1. orthorhombic La3Zr5Ta2 in Pmc2_1, #26: DFT-r2SCAN magnetization M 0.00 μ_B/atom
2. orthorhombic Sr2Mg3O5 in Cmcm, #63: DFT-r2SCAN ΔEf -2.90 eV per atom
3. ZrTa2O6 in P21/c: DFT-r2SCAN ΔEf -3.12 eV per atom
4. orthorhombic Lu4O5 in I2_12_12_1, #24: r2SCAN+rVV10 ΔEf -3.57 eV per atom
5. cubic Hf3Ni3As4 in I-43d, #220: r2SCAN+rVV10 magnetization M 0.00 μ_B/atom
6. tetragonal LiV4O4F in I4/m, #87: r2SCAN+U largest site-resolved magnetic moment 2.15 μB, μ0M 0.00 T, energy of the lowest non-ferromagnetic order relative to the ferromagnetic state -267.9 meV per magnetic atom
7. full-Heusler Co2FeAl: DFT-r2SCAN ΔEf -0.39 eV per atom; vs measured: Co2FeAl (alloy, Pm-3m): formation enthalpy = -90 kJ/mol (298 K, high-temperature direct synthesis calorimetry)
8. trigonal Ca4Y2Mn3Al9 in P-3m1, #164: DFT-r2SCAN shear modulus 52 GPa, E 123 GPa
9. GeAt2 in P-3m1, (0001) surface: r2SCAN+rVV10 ionization energy 5.53 eV
10. CoMoF6 in R-3: r2SCAN+U+rVV10 B0 36 GPa
11. monoclinic Sn2VO5 in P2_1/c, #14: r2SCAN+U+rVV10 largest site-resolved magnetic moment 1.50 μB, μ0M 0.00 T, energy of the lowest non-ferromagnetic order relative to the ferromagnetic state -3 meV per magnetic atom
12. rhombohedral Nb3V2Mn7 (01-15) in R3m, #160: DFT-r2SCAN γ_surf 2.38 J m-2
13. monoclinic Y2MgSe4 in C2/m, #12: r2SCAN+rVV10 ρ_calc 4.69 g/cm3, formation energy with respect to competing phases 17 meV atom⁻¹, E_coh per atom 5.01 eV per atom
14. Mg4Ni3Mn5O16 in P2/m: r2SCAN+U ΔEf -2.10 eV per atom
15. tetragonal Ti7Si3 in I4, #79: DFT-r2SCAN ρ_calc 4.45 g/cm3, formation energy with respect to competing phases 37 meV atom⁻¹, E_coh per atom 5.28 eV per atom, density of states at the Fermi level 0.60 per eV per atom
16. tetragonal MnIrAl in I4/mmm, #139: DFT-r2SCAN ρ_calc 10.93 g/cm3, E_coh per atom 5.35 eV per atom, density of states at the Fermi level 0.335 per eV per atom